Calculations on BaCo2Pb2 (I4/mmm, no. 139) with PBEsol yield a magnetic moment of 0.20 μB per atom.

Calculations on Ti2AlC MAX phase with HSE06 yield a mean density of states in a window of roughly ±0.2 eV centred on EF of 0.239 states/eV per atom, a Voigt–Reuss–Hill shear modulus of 130.1 GPa, a Young's modulus E in the Hill approximation of 304.1 GPa, a C11 of 341.6 GPa, a C12 of 69.69 GPa and a C13 of 63.47 GPa. In experiments on it, the shear modulus is 118 GPa (polycrystal, ultrasonic speeds of sound) and the Young's modulus is 277 GPa (polycrystal, ultrasonic speeds of sound).

With HSE06+D3, we obtain for C16H24Cl4CuN2 (C2, no. 5) (remark: doubtful) a mh* (harmonic average over directions) of 6.142 mₑ.

Calculations on rock-salt InTe (under 1.5 GPa) with r2SCAN yield a V/N of 29.3 A^3/atom. In experiments on InTe (Fm-3m) at ambient pressure, the volume is 29.22 Å³/atom (diffraction).